SnIn₂CuSr (I4mm, #107), with the lattice vectors of SrAgIn₂Sn
functional: DFT-LDA
DOS near EF (about ±0.2 eV): 0.230 states/eV per atom

β-zirconium monosilicide
functional: SOGGA
DOS near EF (about ±0.2 eV): 0.280 states/eV per atom
⟨vF⟩: 5.033 10⁵ m/s

ordered Si₀.₅Sn₀.₅ (P4̄m2, #115)
functional: DFT (PBEsol)
DOS near EF (about ±0.2 eV): 0.080 states/eV per atom

Cu₄CdO₅ (I4̄m2, #119)
functional: DFT (PBEsol)
DOS near EF (about ±0.2 eV): 0.994 states/eV per atom

W3TiN4 (P3m1)
functional: vdW-DF2
DOS near EF (about ±0.2 eV): 0.490 states/eV per atom

ordered Si₀.₅Ge₀.₅ (R3, #146), at 2.5 GPa
functional: DFT-LDA
DOS near EF (about ±0.2 eV): 0.160 states/eV per atom

PtMo₂B₂ (Immm, #71), with the lattice vectors of Mo₂CoB₂
functional: DFT (PBEsol)
DOS near EF (about ±0.2 eV): 0.372 states/eV per atom
Drude ħω_p (rms average over x, y and z): 4.816 eV
direction-averaged resistivity scaling figure of merit (ρ0λ): 10.89 10⁻¹⁶ Ω m²

lithium (Im3̄m, #229), -1.2% [001] uniaxial strain
functional: DFT (PBEsol)
DOS near EF (about ±0.2 eV): 0.482 states/eV per atom
⟨vF⟩: 8.363 10⁵ m/s
Drude ħω_p (rms average over x, y and z): 6.716 eV
in-plane Drude plasma frequency: 6.708 eV
ħω_p,c: 6.730 eV
direction-averaged resistivity scaling figure of merit (ρ0λ): 9.420 10⁻¹⁶ Ω m²
experimental value: unstrained Li (Im-3m): plasma energy 6.4 eV (Drude fit to optical data), plasma energy 6.4 eV (by fitting optical data)

CaPb₂SbBr₂Cl (P4/mmm, #123)
functional: HSE06 hybrid DFT
DOS near EF (about ±0.2 eV): 0.079 states/eV per atom

Zn3InSnSe2 (R-3m), on the lattice of Ni3InSnSe2
functional: SG4
DOS near EF (about ±0.2 eV): 0.180 states/eV per atom

Ga₃CuAgLa (P6̄m2, #187)
functional: DFT-LDA
DOS near EF (about ±0.2 eV): 0.323 states/eV per atom

ScCuCoGa (F-43m), on the lattice of ScIrCoGa
functional: HSE06 hybrid DFT
DOS near EF (about ±0.2 eV): 0.209 states/eV per atom
spin polarization P close to the Fermi level: 35.84 %
maximum local spin moment: 1.860 Bohr magnetons

Sn₇Sb (I4̄2m, #121), with the lattice vectors of Sn₇Ge
functional: DFT (PBEsol)
DOS near EF (about ±0.2 eV): 0.460 states/eV per atom

InPd₃ (Pm3̄m, #221), +0.8% [110] uniaxial strain
functional: r2SCAN meta-GGA
DOS near EF (about ±0.2 eV): 0.730 states/eV per atom
⟨vF⟩: 3.860 10⁵ m/s
energy relative to the unstrained structure: 0.291 meV per atom
applied uniaxial stress (σ > 0 for tension): 0.782 GPa

AgTi (Pmma, #51)
functional: LDA+SOC
DOS near EF (about ±0.2 eV): 1.422 states/eV per atom
maximum local spin moment: 0.394 Bohr magnetons
maximum magnitude of the site-projected orbital moment: 0.004 Bohr magnetons

HfScMg (P3m1, #156)
functional: optPBE-vdW
DOS near EF (about ±0.2 eV): 1.012 states/eV per atom
⟨vF⟩: 1.883 10⁵ m/s
Drude ħω_p (rms average over x, y and z): 2.353 eV
in-plane Drude plasma frequency: 2.586 eV
ħω_p,c: 1.799 eV
direction-averaged resistivity scaling figure of merit (ρ0λ): 21.12 10⁻¹⁶ Ω m²

Pd5Ni (P4/mmm)
functional: DFT (PBEsol)
DOS near EF (about ±0.2 eV): 1.749 states/eV per atom
spin polarization P close to the Fermi level: -37.93 %
Hill shear modulus: 66.83 GPa
VRH-averaged elastic modulus E: 180.8 GPa
second-order elastic constant C11: 307.8 GPa
second-order elastic constant C12: 126.9 GPa

Si₇C (Amm2, #38)
functional: r2SCAN meta-GGA
DOS near EF (about ±0.2 eV): 0.058 states/eV per atom

W₂SiP (P4mm, #99)
functional: r2SCAN meta-GGA
DOS near EF (about ±0.2 eV): 0.264 states/eV per atom
⟨vF⟩: 6.664 10⁵ m/s
Drude ħω_p (rms average over x, y and z): 5.155 eV
in-plane Drude plasma frequency: 5.072 eV
ħω_p,c: 5.316 eV
direction-averaged resistivity scaling figure of merit (ρ0λ): 13.57 10⁻¹⁶ Ω m²

RhSc₂Mg (P4mm, #99), at 6 GPa
functional: PBEsol+SOC
DOS near EF (about ±0.2 eV): 1.377 states/eV per atom
maximum local spin moment: 0.000 Bohr magnetons

HfZr₂N (Immm, #71), with the lattice vectors of Zr₂TiN
functional: mBEEF
DOS near EF (about ±0.2 eV): 0.652 states/eV per atom
⟨vF⟩: 3.579 10⁵ m/s

ordered Si₁.₅Ge₀.₅C (I4̄m2, #119)
functional: r2SCAN meta-GGA
DOS near EF (about ±0.2 eV): 0.183 states/eV per atom
Drude ħω_p (rms average over x, y and z): 3.810 eV
in-plane Drude plasma frequency: 4.545 eV
ħω_p,c: 1.497 eV
direction-averaged resistivity scaling figure of merit (ρ0λ): 22.69 10⁻¹⁶ Ω m²
in-plane ρλ product: 16.08 10⁻¹⁶ Ω m²

Pd₃Rh₂ (I4/mmm, #139), with the lattice vectors of Rh₂Ni₃
functional: r2SCAN meta-GGA
remark: doubtful: the cells may be in different spin or electronic states, so their differences needn't come from the stated change
DOS near EF (about ±0.2 eV): 1.319 states/eV per atom

antiperovskite Mn4N (Pm-3m), at 3 GPa
functional: r2SCAN meta-GGA
DOS near EF (about ±0.2 eV): 0.871 states/eV per atom
spin polarization P close to the Fermi level: -52.45 %
maximum local spin moment: 3.941 Bohr magnetons
experimental value: Mn4N (perovskite type, Pm-3m) at ambient pressure: ordered moment 3.85 μB (for Mn, Mn(e) site, antiparallel to Mn(f))

VTiN (P4/mmm, #123)
functional: DFT-LDA
DOS near EF (about ±0.2 eV): 0.781 states/eV per atom
⟨vF⟩: 2.813 10⁵ m/s

SnNi (P6₃/mmc, #194)
functional: DFT-LDA
DOS near EF (about ±0.2 eV): 0.529 states/eV per atom
⟨vF⟩: 6.969 10⁵ m/s

Sn₂V₆O (P3̄m1, #164)
functional: HSE06 hybrid DFT
DOS near EF (about ±0.2 eV): 0.386 states/eV per atom

vanadium disulfide (R3m, #160), uniaxial strain ∥ [11̄00]: -3.6%, transverse dimensions constant
functional: r²SCAN+D3(BJ)
DOS near EF (about ±0.2 eV): 0.204 states/eV per atom
⟨vF⟩: 1.767 10⁵ m/s
spin polarization P close to the Fermi level: -61.68 %
maximum local spin moment: 0.909 Bohr magnetons
energy relative to the unstrained structure: 13.78 meV per atom
applied uniaxial stress (σ > 0 for tension): -7.281 GPa

NiCoGeSi₃ (R3m, #160), uniaxial strain ∥ [0001]: +1.6%, transverse dimensions constant
functional: vdW-DF2
DOS near EF (about ±0.2 eV): 0.304 states/eV per atom
energy relative to the unstrained structure: 1.597 meV per atom
applied uniaxial stress (σ > 0 for tension): 2.030 GPa

Ti4C2SnP (P-6m2)
functional: optB88-vdW
DOS near EF (about ±0.2 eV): 0.354 states/eV per atom

NiCu5Sn2 (Amm2)
functional: DFT (PBEsol)
DOS near EF (about ±0.2 eV): 0.371 states/eV per atom
Hill shear modulus: 43.52 GPa
VRH-averaged elastic modulus E: 118.3 GPa
ν (Hill average): 0.359
polycrystalline longitudinal sound velocity: 4.586 km/s
S-wave velocity of the polycrystalline material: 2.150 km/s

Mo₂Si (I4/mmm, #139)
functional: TPSS
DOS near EF (about ±0.2 eV): 0.636 states/eV per atom
⟨vF⟩: 4.163 10⁵ m/s